formula & symmetry & case & theory & remark & result & measured \\
\hline
Zn2TiGeN4 & Pc & (010) surface & DFT-r2SCAN & - & VBM depth below vacuum 5.7 eV & - \\
HgS & Pa-3 & - & HSEsol & - & D_calc 8.62 g/cm³; E_compound − E_competing phases 83 meV per atom & HgS (cinnabar, P3121): density 8.187 g/cm³ (298 K, X-ray density) \\
Cu2Au & Cmmm & - & DFT-r2SCAN & - & rms group velocity of electrons at the Fermi energy 10.69 10⁵ m/s; a-axis plasma frequency 7.61 eV; plasma frequency along the b axis 8.19 eV; ωp (E ∥ c) 7.54 eV & - \\
Ba₄Sr₄PbFe₄Sn₂O₁₆Cl₆ & #115 & - & r²SCAN+U & - & highest magnetic moment on any atom 3.83 μB; volume magnetization μ0M 0.00 T; energy change from FM to the most stable non-FM ordering -172 meV per magnetic atom & - \\
Y4Sb3Te5 & P-42m & - & r²SCAN+rVV10 & - & D_calc 6.67 g/cm³; E_compound − E_competing phases 32 meV per atom; cohesive energy (E_coh) 4.52 eV atom⁻¹ & - \\
BeCdSn₂P₄ & #82 & - & DFT-r2SCAN & - & volume per atom 23 Å³ per atom & - \\
Ba₄ZrSb₄ & #2 & - & DFT-r2SCAN & - & incompressibility 27 GPa & - \\
Pd₅P₈S₂ & #14 & - & DFT-HSE06 & - & calculated direct band gap 1.35 eV & - \\
Os₂HfSi & #225 & - & DFT-r2SCAN & - & incompressibility 273 GPa & - \\
Ti2Mo2CN3 & P63/mmc & - & DFT-r2SCAN & - & incompressibility 329 GPa & - \\
TaC & P63/mmc & - & DFT-r2SCAN & - & D_calc 14.20 g/cm³; E_compound − E_competing phases 52 meV per atom; cohesive energy (E_coh) 8.42 eV atom⁻¹; electronic density of states at the Fermi level N(EF) 0.29 per eV per atom & TaC (B1, Fm-3m): cohesive energy 1635 kJ/mol, or 8.473 eV per atom; TaC (rock salt, Fm-3m): density 14800 kg/m³, or 14.8 g/cm³ \\
CdGe₈S & #160 & (10-17) surface plane & DFT-r2SCAN & - & E_surf 1.0 J m-2 & - \\
KNbSi₂O₇ & #100 & (101) surface plane & DFT-r2SCAN & may be polar & E_surf 1.4 J m-2 & - \\
tungsten disilicide (WSi₂) & #21 & - & Boltzmann transport at a constant relaxation time (r²SCAN's bands fitted to HSE06's, with spin-orbit coupling) & - & p-type Fermi surface complexity factor Nv*K* at 10²⁰ cm⁻³ and 600 K 1.9 & - \\
BiTe₂ & #164 & - & DFT-r2SCAN & - & rms group velocity of electrons at the Fermi energy 10.40 10⁵ m/s & - \\
stibnite antimony(III) sulfide & - & carriers: electrons & DFT-HSE06 & - & minimum vertical separation between the two lowest conduction bands near the CBM (HSE06, up to 5 eV) 0.00 eV & - \\
ZnBeO₂ & #122 & - & DFT-r2SCAN & - & incompressibility 183 GPa & - \\
Tl₂Pb₂Cu₂GeSiO₈ & #4 & - & r²SCAN+U & - & formation energy from the elements -1.5 eV atom⁻¹ & - \\
Mo2C & Pbcn & spin-orbit: if heavy & linear response in r²SCAN & - & λe-ph 0.69 & electron–phonon coupling constant 0.51 (polycrystal, by McMillan's formula, inverted McMillan formula) \\
Y3CuP3 & P63/mmc & - & DFT-r2SCAN & - & formation energy from the elements -1.6 eV atom⁻¹ & - \\
FeNi8 & Cmmm & - & DFT-r2SCAN & - & highest magnetic moment on any atom 3.15 μB; volume magnetization μ0M 1.08 T; absolute DOS spin polarization at EF 67 %; energy change from FM to the most stable non-FM ordering 19 meV per magnetic atom & - \\
YAu₂ & #139 & - & DFT-r2SCAN & - & volume per atom 21 Å³ per atom & - \\
ScGaTeO6 & P42nm & (110) surface & DFT-r2SCAN & - & VBM depth below vacuum 7.5 eV & - \\
zinc telluride (ZnTe) & - & - & r²SCAN+rVV10 & - & D_calc 5.70 g/cm³; E_compound − E_competing phases -363 meV per atom; cohesive energy (E_coh) 2.63 eV atom⁻¹ & density 5.72 g/cm³, cohesive energy 109 kcal/mol \\
silicon carbide (SiC) & #61 & - & DD-RSH-CAM & - & calculated bandgap energy 3.6 eV & SiC (hexagonal, P63mc): band gap 2.86 eV (single crystal, 300 K, indirect, optical absorption) \\
Lu₃Pd₇Au₂ & #123 & spin-orbit: if heavy & the bands' velocities (r²SCAN, with PBEsol's spin-orbit correction) & - & r2SCAN plasma frequency 3.75 eV & - \\
Fe₃Co₉Si₄ & #194 & - & DFT-r2SCAN & - & volume per atom 11 Å³ per atom & - \\
Zr2CN & P63/mmc & (20-21) surface & DFT-r2SCAN & - & E_surf 2.1 J m-2 & - \\
KTaO3 & Pm-3m & - & r²SCAN, without spin-orbit coupling, at 300 K & - & electron DOS mass 1.78 m0; valence-band DOS effective mass 7.62 m0 & - \\
niobium oxynitride (NbON) & #29 & - & r²SCAN+rVV10 & - & magnetization M 0.0 μB per atom & - \\
LiWSbO₆ & #146 & - & DFT-r2SCAN & - & volume per atom 11 Å³ per atom & - \\
Sr₂Re₂O₉ & #129 & - & DFT-PBEsol & - & magnetization M 0.0 μB per atom & - \\